YGa2AlN4 (P-42m) by PET-MAD-S 1.6 (machine-learned potential) -> volume 12.7 Å³ per atom
RhCu2 (P-3m1) by r2SCAN+rVV10 (remark: doubtful: it includes the strain energy of another functional's geometry) -> formation energy 0.04 eV per atom
Pd2Ru2GeSi (P-6m2) by PBEsol -> volume 13.7 Å³ per atom
β-quartz silica, -1.5% biaxial strain in the (0001) plane by PBEsol (remark: doubtful) -> hole mass (harmonic mean over directions) 2.234 m_e
HfSeS (P-3m1) by LDA -> calculated band gap 0.00 eV
Co2ZrSi2 (I4/mmm), -0.75% uniaxial strain along [110] by SevenNet-0 (machine-learned potential) -> energy relative to the unstrained cell 0.394 meV/atom, uniaxial stress, positive in tension -1.251 GPa
K2SnGeCl6 (Pm) by HSE06@PBE -> calculated smallest direct gap 3.947 eV
TaS2 (tantalum disulfide), sheet, -1% biaxial strain in its plane by PBE (remark: without LO-TO splitting) -> highest zone-center phonon 371 cm⁻¹
Ge4ScBi3Te10 (Pm) by WC (remark: doubtful: it includes the strain energy of another functional's geometry) -> formation energy -0.24 eV per atom
GdY3Fe4O12 (Pm) by PBE+U -> magnetic moment 0.35 μB per atom
Mg2NiOF4 (Cmc2_1) by PBE+U -> largest spin moment on one atom 1.820 μB
AlGaZnO4 (R3m), -1.5% uniaxial strain along [11-20] by PBE -> volume 10.7 Å³ per atom
Pd3NiCu2B (Fd-3m) by PBE -> largest spin moment on one atom 0.000 μB
MnFeCo (P3m1), +2.4% uniaxial strain along [11-20] by r2SCAN -> density of states within about 0.2 eV of the Fermi level 0.924 states/eV per atom, mean Fermi velocity 2.969 10⁵ m/s, spin polarisation near the Fermi level 16.88 %, largest spin moment on one atom 2.679 μB
Mn3Sn (P6_3/mmc), spins alternating (0001) planes by PBE -> volume 13.9 Å³ per atom
PbGe (P-3m1) by LDA -> density of states within about 0.2 eV of the Fermi level 0.176 states/eV per atom
zinc-blende ZnSe (F-43m), -1.5% biaxial strain in the (001) plane by PET-MAD-S 1.6 (machine-learned potential) -> volume 22.4 Å³ per atom; vs experiment: unstrained ZnSe (F-43m): volume = 22.55 Å³/atom (diffraction)
InGa3O6 (Cm), -0.8% biaxial strain in the (100) plane by GFN1-xTB (tight binding) -> volume 12.4 Å³ per atom
AlB2-type MgB2 (P6/mmm) by PBEsol -> formation energy -0.14 eV per atom; vs experiment: formation enthalpy = -13.3 kcal/mol (298 K)
SrBaZr2O6 (P4/mmm) by PW91 (remark: doubtful: it includes the strain energy of another functional's geometry) -> formation energy -3.39 eV per atom
Bi2Te2Se, sheet by PET-OMat-S+D3(BJ) (machine-learned potential) -> lowest optical phonon at the zone centre (negative if imaginary) 38.04 cm⁻¹
body-centered cubic molybdenum by PBE -> density of states within about 0.2 eV of the Fermi level 0.621 states/eV per atom, mean Fermi velocity 7.980 10⁵ m/s
InAl2Sb2As (Imm2) by LDA -> volume 27.8 Å³ per atom
Mn2CuAl (Pmmm) by PBE (remark: doubtful: it includes the strain energy of another functional's geometry) -> formation energy -0.02 eV per atom